Calculated properties

Ag2 Bi2 K3 Rb1 (space group #6) was studied in HSE, where its calculated electronic band gap equals 1.17 eV.
Ca1 Cl3 N3 Sr3 Zn2 (space group #8) was studied in GGA-PBEsol, where its Voigt–Reuss–Hill shear modulus equals 27.08 GPa, its modulus of elasticity (Hill average) equals 68.77 GPa, its max. Γ phonon freq. (computed cell) equals 455.5 cm⁻¹, its mixing enthalpy with respect to R3m SrCaNCl and R3m SrZnNCl equals -46.59 meV per atom, its polycrystalline Poisson's ratio ν (Hill average) equals 0.270 and its speed of sound (longitudinal, polycrystalline) equals 4.498 km s⁻¹.
Pd1 Rh2 Zr1 (space group #123) was studied in r2SCAN-L, where its E_f equals -0.68 eV/atom.
Within HSE, Ge3 Sn5 (space group #215) is found to have a calculated electronic band gap of 0.00 eV.
Al3AsSb2 (space group P3m1) (at 0.5 GPa) was studied in DD-PBE0, where its calculated minimum direct energy gap equals 0.856 eV.
Ag3 O4 P1 (space group #164) ([112̄0] axis strained uniaxially by +1%) was studied in r²SCAN, where its minimum optical phonon frequency ω_min at the Γ point (imaginary modes negative) equals 33.17 cm⁻¹.
C1 Ge3 Sn2 V2 (space group #25) was studied in GGA-PBEsol, where its volume per atom equals 20.7 A^3/atom.
Mg5Pd (space group P4/mmm) was studied in DFT-LDA, where its calculated electronic band gap equals 0.00 eV.
W3Ti (space group Fm-3m) (on the lattice of W3Mo) was studied in r²SCAN, where its calculated electronic band gap equals 0.00 eV.
K1 Se2 Y1 (space group #12) was studied in r²SCAN, where its density equals 4.026 g/cm3, its average distance from each atom to its closest neighbor equals 3.003 Å and its Se–neighbour distance averaged over the 3 closest atoms equals 2.889 Å.
Within HISS, Al3 Ta1 Ti2 (space group #65) is found to have a minimum optical phonon frequency ω_min at the Γ point (imaginary modes negative) of 194.4 cm⁻¹.
Within PBEsol+U, Na1 O2 Tb1 (space group #141) (+1% equibiaxial strain in (001), other strain components zero) is found to have a magnetic moment of 1.50 Bohr magnetons per atom.
Nb ([001] axis strained uniaxially by +0.75%) was studied in r²SCAN, where its volume per atom equals 18.0 A^3/atom. When unstrained Nb (Im-3m) is measured, the volume is 18.56 Å³/atom (diffraction).
Ag1 Pt2 Zn1 (space group #123) (external pressure of 6 GPa) was studied in PET-OMat-S (machine-learned potential), where its minimum optical phonon frequency ω_min at the Γ point (imaginary modes negative) equals 75.39 cm⁻¹.
Ir1 Mo2 Rh1 (space group #123) was studied in GGA-PBEsol, where its elastic stiffness c13 equals 218.3 GPa, its elastic stiffness c33 equals 535.5 GPa, its elastic stiffness c44 equals 223.1 GPa, its polycrystalline Poisson's ratio ν (Hill average) equals 0.263, its speed of sound (longitudinal, polycrystalline) equals 6.305 km s⁻¹ and its isotropic aggregate VS equals 3.574 km s⁻¹.
D019 Fe₃Ga ([0001] axis strained uniaxially by -0.8%) was studied in HSE (remark: doubtful; without LO-TO splitting), where its highest-frequency Γ mode without LO–TO splitting equals 307 cm⁻¹.
Mg1 Pt1 Sc1 (space group #107) was studied in HSE, where its elastic stiffness c13 equals 63.25 GPa, its elastic stiffness c33 equals 95.99 GPa, its elastic stiffness c44 equals 55.88 GPa, its polycrystalline Poisson's ratio ν (Hill average) equals 0.287, its speed of sound (longitudinal, polycrystalline) equals 4.284 km s⁻¹ and its isotropic aggregate VS equals 2.343 km s⁻¹.
ZrNbPd2Ga2 (space group Pm) was studied in HISS, where its density of states within about 0.4 eV of the Fermi energy equals 0.379 states/eV per atom and its mixing enthalpy with respect to I4mm NbPdGa and I4mm ZrPdGa equals 7.227 meV per atom.
Within Stillinger-Weber (force field), Cd3HgS3Se (space group P3m1) is found to have a minimum optical phonon frequency ω_min at the Γ point (imaginary modes negative) of 49.59 cm⁻¹.
Within r2SCAN+D3(BJ)-ATM, Ba2 Ga1 O6 Ta1 (space group #225) is found to have a static dielectric constant ε0 of 26.8.
Al3 Pt1 Ti2 (space group #166) was studied in EAM (force field) (remark: doubtful: it relaxed to a cell whose proportions differ from the given one's by over 8%), where its volume per atom equals 16.6 A^3/atom.
Ga1 Mg2 Ti1 (space group #123) was studied in AM05, where its calculated electronic band gap equals 0.00 eV.
Within GGA-PBEsol, Al4 As1 P3 (space group #115) ([100] axis strained uniaxially by -0.8%) (remark: without LO-TO splitting) is found to have a highest-frequency Γ mode without LO–TO splitting of 461 cm⁻¹.
In1 K2 S4 Sc1 (space group #164) was studied in HSE, where its calculated minimum direct energy gap equals 3.263 eV, its Voigt–Reuss–Hill shear modulus equals 29.13 GPa, its modulus of elasticity (Hill average) equals 73.31 GPa, its elastic stiffness c11 equals 96.44 GPa, its elastic stiffness c12 equals 35.95 GPa and its elastic stiffness c13 equals 25.05 GPa.